Computed values

* AgLa (R-3m, No. 166): r2SCAN volume 27.8 Å3/atom; vs measured: AgLa (Pm-3m): volume = 26.58 Å³/atom (diffraction)
* pyrite-type MgSe2: LAK volume 23.2 Å3/atom
* LuPd2Sb (Fm-3m, No. 225): PBEsol volume 18.4 Å3/atom
* HfN4NbZr2 (P-6m2, No. 187): PBEsol volume 11.3 Å3/atom
* zinc-blende InP (F-43m), -1.5% biaxial strain in the (001) plane: Vashishta (force field) volume 24.9 Å3/atom; vs measured: unstrained InP (F-43m): volume = 25.27 Å³/atom (diffraction)
* CuAu-ordered Ga2PAs (P-4m2), -3% biaxial strain in the (001) plane: PBEsol volume 20.6 Å3/atom
* TiTa2Al (P4/mmm): PBEsol volume 16.6 Å3/atom
* InGaAsSb (P4mm): r2SCAN volume 26.0 Å3/atom
* AlB2-type NbB2 (P6/mmm), -1% biaxial strain in the (11-20) plane: PBEsol volume 9.0 Å3/atom
* calcite calcium carbonate (R-3c, No. 167): r2SCAN volume 12.3 Å3/atom; vs measured: volume = 12.27 Å³/atom (diffraction)
* A15 IrNb3: LDA volume 16.4 Å3/atom; vs measured: volume = 16.89 Å³/atom (diffraction)
* fluorite-type scandium(II) hydride (Fm-3m, No. 225): WC volume 8.8 Å3/atom; vs measured: volume = 9.12 Å³/atom (diffraction)
* B2 GaRu (Pm-3m): PBE+SOC volume 13.9 Å3/atom; vs measured: volume = 13.64 Å³/atom (diffraction)
* vacancy-ordered double perovskite rubidium hexabromostannate(IV) (Fm-3m, No. 225): MACE-MPA-0+D3(BJ) (machine-learned potential) volume 33.7 Å3/atom
* AgAl (P-6m2, No. 187): PBEsol volume 16.2 Å3/atom; vs measured: AgAl (R-3m): volume = 17.18 Å³/atom (diffraction)
* SnO2 (I-42d): MACE-MPA-0 (machine-learned potential) volume 22.9 Å3/atom; vs measured: SnO2 (P42/mnm): volume = 11.92 Å³/atom (diffraction)